formula & space group & case & theory & remark & result & experiment \\
\hline
LiAgTaNbO6 & R3 & - & SevenNet-0 (machine-learned potential) & - & enthalpy of formation -2.25 eV per atom & - \\
MgGeO3 & R32 & +1.2% biaxial strain in the (0001) plane & rigid-ion Morse (force field) & - & cell volume per atom 10.0 Å³/atom & unstrained MgGeO3 (C2/c): volume 10.88 Å³/atom (293 K, diffraction) \\
ordered Sn0.25Ge0.5Si0.25O2 & No. 71 & - & AM05 & - & mh* (harmonic average over directions) 1.385 m_e & - \\
hcp Ti & - & - & GGA-PBE & - & cell volume per atom 17.4 Å³/atom & volume 17.66 Å³/atom (diffraction) \\
Pd-Au compound PdAu7 & No. 225 & - & PET-OMat-S (machine-learned potential) & - & lowest zone-center optical phonon frequency (negative if imaginary) 55.31 cm^-1 & - \\
Mg-Nd-Cu compound MgNd2Cu2 & No. 127 & -2.4% (001) biaxial strain & GGA-PBEsol & - & total magnetic moment per atom 1.51 μ_B/atom & - \\
Ti-V compound TiV & No. 65 & fixed TiNb cell & GGA-PBEsol & - & total magnetic moment per atom 0.05 μ_B/atom & - \\
wurtzite InP & - & - & AM05 & - & bulk modulus B0 64 GPa & InP (zincblende, F-43m): bulk modulus 71.1 GPa (single crystal, 300 K, from measured elastic constants, ultrasonic wave velocities) \\
niobium platinum telluride (NbPt2Te6) & No. 12 & - & r²SCAN+rVV10 & doubtful: it includes the strain energy of another functional's geometry & enthalpy of formation -0.35 eV per atom & - \\
magnesium lead oxide (MgPbO2) & No. 99 & - & PBE+D3(BJ) & - & cell volume per atom 16.8 Å³/atom & - \\
9R Li & No. 166 & uniaxial [0001] strain of +2%, laterally clamped & GGA-PBEsol & - & electronic DOS in a window of about ±0.2 eV centered on the Fermi energy 0.495 states/eV per atom; Fermi-surface average of vF 7.754 10⁵ m/s & - \\
diamond-cubic Ge & - & at 1.5 GPa & GGA-PBE & - & polycrystalline shear modulus in the Voigt-Reuss-Hill approximation 45.56 GPa; modulus of elasticity (Hill average) 110.6 GPa; C11 109.9 GPa; C12 41.58 GPa; C44 55.23 GPa & Ge (Fd-3m): shear modulus 54.5 GPa (isotropic aggregate from single-crystal elastic constants); Ge (Fd-3m) at ambient pressure: Young's modulus 132 GPa, C44 67.1 GPa (single crystal, 298 K); Ge (diamond structure, Fd-3m) at ambient pressure: C11 126 GPa (298 K); Ge (diamond, Fd-3m) at ambient pressure: C12 48 GPa \\